Simulation summary

Ta3Nb (Fm-3m, no. 225) | optB88-vdW | density of states within about 0.4 eV of the Fermi level 1.341 states/eV per atom
SnHfO3 (R-3, no. 148), sheet, 2-layer slab | r2SCAN+rVV10 | mean electron effective mass 0.87 m_e
InGaPSb (R3m), Ti substituting for Ga, 1 in 7 | r²SCAN | density of states within about 0.4 eV of the Fermi level 0.253 states/eV per atom
orthorhombic palladium monosilicide(100) surface, thickness t = 8.3 Å | rev-vdW-DF2 | work function 5.0 eV
tetragonal silver thiogallate | GGA-PBEsol | calculated band gap 1.0 eV; vs measured: band gap = 2.73 eV (chalcopyrite, 300 K)
α-lanthanum dicarbide(001) surface, thickness t = 16.3 Å | LDA | work function 4.4 eV
CaGaAl2As(11-20) surface (P3m1, no. 156), thickness t = 8.5 Å | LDA (remark: doubtful: the gap is so narrow that the bands may be crossed or inverted) | calculated band gap 0.1 eV
GaAl2SbAs2(11-20) surface (P3m1, no. 156), thickness t = 6.3 Å | rev-vdW-DF2 | ionization energy 5.2 eV
1T-platinum ditelluride(10-10) surface, thickness t = 7.0 Å | WC | work function 5.0 eV; vs measured: PtTe2 (1T, P-3m1): work function = 4.65 eV (single crystal, (001) face, ultraviolet photoelectron spectroscopy)
NaLiN2O6 (R-3, no. 148) | GGA-PBE | mean electron effective mass 2.93 m_e
AuIn2 (Fm-3m), (111) surface, 11.3 Å film | GGA-PBEsol | surface energy 0.7 J/m2
MgSnCdZnO4 (Pmmm, no. 47) | r²SCAN | density of states within about 0.4 eV of the Fermi level 0.108 states/eV per atom
WMo3S8 (Pmm2, no. 25), neutral Mo interstitial, relative to the pure elements, supercell of 24 atoms | SevenNet-0 (machine-learned potential) (remark: doubtful: it includes the strain energy of another functional's geometry) | formation energy 1.4 eV
RuIr6 (C2/m), (100) surface, 12.7 Å film | GGA-PBEsol | work function 5.2 eV
Zr2Se3S (Cm) | PBE+D3(BJ) | calculated smallest direct gap 0.216 eV
Hf3S4Se2, neutral Se-on-S antisite (site 2 of 4) in a sheet, 27-atom cell, from the pure elements | PET-MAD-S 1.6 (machine-learned potential) | formation energy 0.5 eV